## In2AlAs2Sb (P3m1, No. 156)
DFT-PBEsol results
remark: without LO-TO splitting
top zone-centre optical mode: 340 cm⁻¹

## barium tin oxide Ba2SnO4 (Pnma, No. 62)
DFT-PBEsol results
remark: without LO-TO splitting
top zone-centre optical mode: 694 cm⁻¹

## defect chalcopyrite CdGa2Se4
PET-OMat-S (machine-learned potential) results
remark: without LO-TO splitting
top zone-centre optical mode: 238 cm⁻¹
measured: highest zone-centre phonon 257 cm⁻¹ (single crystal, room-temperature Raman)

## ZnH2O2, sheet
PBEsol+U results
remark: without LO-TO splitting
top zone-centre optical mode: 3793 cm⁻¹

## Al2PAs (P3m1, No. 156), uniaxial strain ε = -3% along [0001]
DFT-PBEsol results
remark: without LO-TO splitting
top zone-centre optical mode: 429 cm⁻¹

## magnesium cadmium zinc telluride MgCdZnTe3 (P3m1, No. 156)
MACE-MPA-0+D3(BJ) (machine-learned potential) results
remark: without LO-TO splitting
top zone-centre optical mode: 262 cm⁻¹

## MnFe2 (P-3m1), -4.5% biaxial strain in the (0001) plane, other dimensions held
DFT-r2SCAN results
remark: without LO-TO splitting
top zone-centre optical mode: 325 cm⁻¹

## Pd-Ni-Zn compound PdNiZn2 (Pmmm, No. 47), [100], [001] shear strain component = +1.2%
DFT-PBE results
remark: without LO-TO splitting
top zone-centre optical mode: 221 cm⁻¹

## tin germanide SnGe (F-43m, No. 216)
DFT-PBE results
remark: without LO-TO splitting
top zone-centre optical mode: 219 cm⁻¹

## Pb-Sn compound PbSn (R-3m, No. 166), +3% biaxial strain parallel to (10-10)
DFT-r2SCAN results
remark: without LO-TO splitting
top zone-centre optical mode: 52 cm⁻¹

## calcium cadmium arsenide CaCd2As2 (P-3m1, No. 164), +3% biaxial strain parallel to (0001)
MACE-MPA-0 (machine-learned potential) results
remark: without LO-TO splitting
top zone-centre optical mode: 152 cm⁻¹

## SnPbHf2O6 (Amm2)
SevenNet-0 (machine-learned potential) results
remark: without LO-TO splitting
top zone-centre optical mode: 743 cm⁻¹

## Ru-Co-Al compound RuCoAl2 (P4/mmm, No. 123)
MACE-MPA-0 (machine-learned potential) results
remark: without LO-TO splitting
top zone-centre optical mode: 356 cm⁻¹

## Ni-In-Bi compound Ni6InBi (Pmm2, No. 25)
PET-OMat-S (machine-learned potential) results
remark: without LO-TO splitting
top zone-centre optical mode: 243 cm⁻¹

## strontium lanthanum tantalum oxide Sr2LaTaO6 (Pmm2, No. 25)
DFT-PBEsol results
remark: without LO-TO splitting
top zone-centre optical mode: 784 cm⁻¹

## scandium gallium aluminum nitride Sc2GaAlN4 (Cm, No. 8)
DFT-PBE results
remark: without LO-TO splitting
top zone-centre optical mode: 670 cm⁻¹